DFT results

rocksalt BaO by GW (G0W0@PBE) → theoretical energy band gap 3.1 eV [observed: band gap 3.9 eV]
orthorhombic ordered Hf0.25Ti0.75N (Cmmm) by PET-OMat-S (machine-learned potential) → mean atomic volume 10 Å³/atom
1T-SnS2 by PBE+D3(BJ) → cell length a 3.670 Å, lattice constant c 5.777 Å, mass per unit volume 4.505 g/cc, average nearest-neighbor distance 2.584 Å, minimum first-shell distance around Sn 2.584 Å, longest Sn–X distance (X = first-shell neighbor) 2.584 Å [observed: a = 3.645 Å (CdI2 type (C6)), density 4.5 g/cm³ (hexagonal)]
orthorhombic HFeO2 (Pmn21), +6.75% shear strain between [100] and [001] by rSCAN → mean density of states in a window of roughly ±0.2 eV centred on E_F 0.139 states/eV per atom, spin polarization near E_F -99.99 %, maximum spin magnetic moment on a single atom 0.967 Bohr magnetons [observed: unstrained HFeO2 (Pnma): ordered moment 4.45 μB (powder, for Fe, neutron diffraction)]
Ta4N5 (I4/m), -1% biaxial strain in the (110) plane by DFT (PBE) → theoretical energy band gap 0.0 eV
orthorhombic KLaTi2O6 (Pmm2), on the lattice of KLaHf2O6 by mBJ (remark: doubtful) → electron band mass 2.25 mₑ
Li2TaNbO6 (C2), +0.5% uniaxial strain along [001] by DFT (PBE) (remark: doubtful) → directionally averaged hole effective mass (harmonic mean) 1.520 mₑ
tetragonal Na3AsS4 (P-421c), -1.2% biaxial strain in the (100) plane by MACE-MPA-0 (machine-learned potential) → mean atomic volume 22 Å³/atom
monoclinic InCu7O4 (C2/m) by MACE-MPA-0 (machine-learned potential) (remark: without LO-TO splitting) → highest Γ-point phonon frequency 627 1/cm
InBiSTe2, isolated sheet by HSE06@PBE (remark: doubtful) → electron affinity χ 5.3 eV
γ-TiCu, +0.75% uniaxial strain along [110] by WC → theoretical energy band gap 0.0 eV
wurtzite MgTe by PBEsol0 → theoretical energy band gap 4.0 eV [observed: band gap 3.49 eV (β, wurtzite, direct)]
monoclinic In4AuAlAs5P (Cm) by PET-OMat-S (machine-learned potential) → formation energy -0.2 eV/atom
orthorhombic In2AlP2Sb (Imm2), -1% uniaxial strain along [001] by DFT (r2SCAN) → mean atomic volume 27 Å³/atom
Nb2AlC MAX phase (P63/mmc) by PET-OMAD-S (machine-learned potential) → mean atomic volume 14 Å³/atom
monoclinic TaWSi4 (C2/m) by DFT (PBE) → mean atomic volume 14 Å³/atom
cubic RbNbF3 (Pm-3m), at 8 GPa by DFT (PBE) → mean atomic volume 15 Å³/atom
pre-perovskite PbTiO3, -1.5% biaxial strain in the (001) plane by DFT (PBE) → mean atomic volume 15 Å³/atom [observed: unstrained PbTiO3 (I4/m): volume 14.65 Å³/atom (293 K, diffraction)]
rhombohedral HfAlC2 (R-3m) by SevenNet-0 (machine-learned potential) (remark: without LO-TO splitting) → highest Γ-point phonon frequency 802 1/cm
NaCl-type HgO by r2SCAN+D3(BJ) → Fermi velocity averaged over the Fermi surface 3.185 10⁵ m/s
monoclinic ordered Ge0.5Si2.5N4 (Pm) by GLLB-SC → theoretical energy band gap 6.1 eV
orthorhombic HfZrO3Se (Pmm2) by PBE0@PBE → theoretical energy band gap 2.7 eV
Er4MnS7 (Cm) by DFT (PBE) → cell length a 12.44 Å, lattice parameter b 3.769 Å, lattice constant c 11.38 Å, conventional unit-cell parameter β 104.9 degrees
hexagonal TiOsP (P-62m), -1% biaxial strain in the (10-10) plane by DFT (PBEsol) → mean atomic volume 13 Å³/atom
rhombohedral Cs2AgV3F12 (R-3m) by DFT (r2SCAN) → maximum spin magnetic moment on a single atom 1.900 Bohr magnetons
monoclinic KAu3S2 (C2/m) by DFT (r2SCAN) (remark: doubtful: it includes the strain energy of another functional's geometry) → formation energy -0.4 eV/atom
monoclinic ordered Ga0.5Al0.5Sb (Cm) by MACE-MPA-0+D3(BJ) (machine-learned potential) → lowest q = 0 optical phonon frequency ν_opt (minus sign if imaginary) 41.20 1/cm
K6ZnTe4 (P63mc) by PET-OMat-S (machine-learned potential) → C44 7.29 GPa, VRH Poisson's ratio 0.300, longitudinal wave speed c_L in a polycrystal 2.850 km/s, isotropic aggregate V_S 1.522 km/s, Debye temperature Θ_D from the average sound velocity 147.7 K
triclinic Sr2Co2VF12 (P-1) by DFT (r2SCAN) → maximum spin magnetic moment on a single atom 2.790 Bohr magnetons
SnSiO4 (P-421m) by DFT (PBEsol) → mean atomic volume 10 Å³/atom
HgZnSe2 (P63mc) by PET-MAD-S 1.6 (machine-learned potential) → C44 17.78 GPa, VRH Poisson's ratio 0.334, longitudinal wave speed c_L in a polycrystal 3.400 km/s, isotropic aggregate V_S 1.696 km/s, Debye temperature Θ_D from the average sound velocity 191.0 K
hexagonal TiAl (P-6m2), +1% biaxial strain in the (0001) plane by DFT (LDA) → theoretical energy band gap 0.0 eV [observed: unstrained TiAl (phase not stated): band gap 0 eV (metallic, no gap)]